Calculated properties

Q: What does AM05 give for CrNi₃Te₄ (R3m, no. 160) (spiral order, spins rotating in 120° steps)?
A: The theoretical band gap Eg is 0.00 eV.

When GeSe2 (P21/c) is measured, the band gap is 2.74 eV (at an unstated temperature).
Q: What does r2SCAN give for germanium diselenide (P4₁2₁2, no. 92)?
A: The theoretical band gap Eg is 1.36 eV.

Task: estimate the HSE06 result for In₄BSb₂As₃ (R3m, no. 160).
Answer: theoretical band gap Eg 0.00 eV

Q: What does DD-r2SCANH give for carbon ditelluride (P4₂/mnm, no. 136)?
A: The theoretical band gap Eg is 2.19 eV.

Q: What does PBEsol give for Cs₂NaCrI₆ (P3̄m1, no. 164)?
A: The theoretical band gap Eg is 1.18 eV.

Q: What does optB88-vdW give for Cd₃SbCl₃ (Pm, no. 6)?
A: The theoretical band gap Eg is 0.49 eV.

Q: What does HSE06 give for Ga₄Al₃N₃As₄ (Imm2, no. 44) (+1% (010) biaxial strain)?
A: The theoretical band gap Eg is 0.53 eV.

Q: What does PBEsol give for Ca₂IrZnC (P4/mmm, no. 123) (at 20 GPa)?
A: The theoretical band gap Eg is 0.00 eV.

Task: estimate the HSE06 result for CaFe₃O₄ (Pm3̄m, no. 221) (parallel (FM) spin order) (remark: doubtful).
Answer: theoretical band gap Eg 1.48 eV

Task: estimate the PBEsol result for TiNb₂AlC₂ (P6₃/mmc, no. 194) (+1.12% [11̄00]/[0001] shear strain).
Answer: theoretical band gap Eg 0.00 eV

Task: estimate the GAM result for CrP₂Se₆ (R3, no. 146) (+3% (0001) biaxial strain).
Answer: theoretical band gap Eg 0.00 eV

Task: estimate the r2SCAN result for Pt3CuAl4 (Pmmm).
Answer: theoretical band gap Eg 0.00 eV